PBEsol predicts that tetragonal hafnium oxide has a volume of 10.8 Å³ per atom. In experiments on HfO2 (P21/c), the volume is 11.53 Å³/atom (diffraction).
HSE06@PBE predicts that Li2Zn2PAs (R3m) (+1.2% biaxial strain in the (0001) plane) has a theoretical band gap of 1.62 eV.
PBEsol predicts that an isolated sheet of Ga1 In5 Se6 (under an in-plane biaxial strain of +0.75%) has a mean electron mass of 0.17 electron masses.
PBE0 gives O9 Pb3 Ti2 Zr1 (P$\bar{3}$m1) a theoretical smallest direct gap of 4.232 eV.
PBE gives Lu1 O6 Sc2 Y1 (P4/mmm) a mean electron mass of 0.55 electron masses.
PBEsol predicts that bismuth (C2/m) has a volume of 32.3 Å³ per atom. Experiment gives Bi (R-3m) a volume of 35.38 Å³/atom (diffraction).
PBE gives Hf3 O8 Si1 (C2/m) (-1% (010) biaxial strain) a longest distance from O to its first shell of neighbours of 2.112 Å and a strain normal to the (010) plane of 0.623 %.
PBE0@PBE gives Hf1 O4 Sn1 (Cmmm) (+0.8% (001) biaxial strain) a theoretical band gap of 4.84 eV.